We ran GW (G₀W₀@LDA) on tetragonal rutile tin dioxide and found that its calculated energy band gap is 2.75 eV. In experiments on it, the band gap is 3.6 eV (300 K, optical).
When CuPt-ordered GaAlAs2 is calculated with LAK (remark: doubtful: it includes the strain energy of another functional's geometry), the E_f is -0.54 eV atom⁻¹.
We ran PET-OMAD-S (machine-learned potential) on LiMg (P-6m2, no. 187) (3 + 3 superlattice) and found that its V/N is 21.4 A^3/atom.
When MnFeW2Si4 (Pmm2, no. 25) (1 + 1 superlattice) is calculated with r2SCAN+rVV10, the D(E) averaged from about 0.4 eV below to about 0.4 eV above EF is 0.553 states/eV per atom, the spin polarization near the Fermi level is -0.06 % and the highest spin magnetic moment among all atomic sites is 2.529 Bohr magnetons.
When Hf2Ti2CN (I-4m2, no. 119) (1 + 1 superlattice) is calculated with DFT (r2SCAN), the D(E) averaged from about 0.4 eV below to about 0.4 eV above EF is 0.480 states/eV per atom.
When cubic perovskite barium metaplumbate is calculated with DFT-PBEsol, the V/N is 16.1 A^3/atom. In the lab, BaPbO3 (C2/m) shows a volume of 15.47 Å³/atom (diffraction).
We ran DFT-PBE on thiogallate-type cadmium thioaluminate (remark: doubtful) and found that its hole conductivity effective mass (directional harmonic mean) is 1.984 m_e.
We ran rev-vdW-DF2 on an ultrathin sheet of SnBiSbS4 (two layers, parallel, S over S) (remark: doubtful) and found that its electron affinity is 5.33 eV.
We ran DFT (r2SCAN) on Hf6AlSn (Pm-3) and found that its calculated energy band gap is 0.00 eV.
We ran DFT-PBE on cubic perovskite MgAgF3 (Pm-3m, no. 221) and found that its V/N is 12.6 A^3/atom.
We ran DFT (LDA) on an ultrathin sheet of ScSbSeTe2 (two layers, parallel, Te over Se) (remark: doubtful) and found that its work function is 5.84 eV.
We ran DFT-PBEsol on Ba2NbTiO6 (P4/mmm, no. 123) and found that its V/N is 13.2 A^3/atom.
We ran DFT-PBE on Pd2AsPBr2 (P21, no. 4) and found that its E_f is -0.19 eV atom⁻¹.
We ran DFT (r2SCAN) on Zr4CN3 (C2/m, no. 12) and found that its E_f is -1.80 eV atom⁻¹.
We ran DFT (LDA) on cubic perovskite cesium cadmium fluoride and found that its calculated energy band gap is 3.04 eV.
We ran DFT-PBE on YScAl2N4 (Cm, no. 8) and found that its E_f is -1.31 eV atom⁻¹.